Rh₂B (P6₃/mmc); r²SCAN; heat of formation: -0.25 eV atom⁻¹
Ta₃SeS₈ (P2₁/m); vdW-DF-cx; heat of formation: -0.88 eV atom⁻¹
BiAsO₃ (P2₁/c); HSE; heat of formation: -1.22 eV atom⁻¹
SrAcGaTiO₆ (P4/nmm); PBE0; heat of formation: -3.06 eV atom⁻¹
Na₃TlF₆ (R3); r2SCAN+rVV10; heat of formation: -2.65 eV atom⁻¹
TlTaO₃ (C2/m); r²SCAN; heat of formation: -2.47 eV atom⁻¹
BiTeI (R3̄m); r2SCAN+rVV10; heat of formation: -0.41 eV atom⁻¹ [experiment: BiTeI (P3m1): formation enthalpy = -82.58 kJ/mol (298 K, EMF data of Aliev and Babanly 2008)]
ZnSe (P4₂/mnm); r²SCAN; heat of formation: -0.80 eV atom⁻¹ [experiment: ZnSe (F-43m): formation enthalpy = -163 kJ/mol (298 K)]
CaTc₂Zn₃ (P6/mmm); GGA-PBEsol; heat of formation: 0.10 eV atom⁻¹
Y(O2)F (P-6m2); r2SCAN+rVV10; heat of formation: -2.75 eV atom⁻¹
LiYMgWN₄ (Pc); GGA-PBEsol; heat of formation: -1.07 eV atom⁻¹
Ca₆HfS₈ (Fm3̄m); HSE; heat of formation: -2.23 eV atom⁻¹
TiOF (Pmn2₁); r²SCAN; heat of formation: -3.35 eV atom⁻¹
Li₂InGa₂Ge₂P (P3m1); vdW-DF3-opt2; heat of formation: -0.27 eV atom⁻¹
CuCrTiS4 (P4122); r2SCAN+rVV10; heat of formation: -1.16 eV atom⁻¹
CuTa₃O₈ (C2/c); r2SCANh; heat of formation: -2.75 eV atom⁻¹
Y₄MgAg₃ (Im3̄m); r2SCAN+rVV10; heat of formation: -0.24 eV atom⁻¹
TmPdSn (Pnma); r²SCAN; heat of formation: -0.96 eV atom⁻¹
CaCo2 (Fd-3m); r²SCAN; heat of formation: 0.18 eV atom⁻¹
Mg5GeS6 (P-3m1); HSE06+D3; heat of formation: -1.44 eV atom⁻¹
KRuO₃ (Pm3̄m); r2SCAN+U; heat of formation: -1.25 eV atom⁻¹
TlCa2SbO6 (P21/c); r2SCAN+rVV10; heat of formation: -2.22 eV atom⁻¹
Y2Bi12O14(TeO3)4TeSe2 (Fmm2); r2SCAN+rVV10; heat of formation: -1.52 eV atom⁻¹
Bi (Im-3m), no spin; r2SCAN+rVV10; heat of formation: 0.19 eV atom⁻¹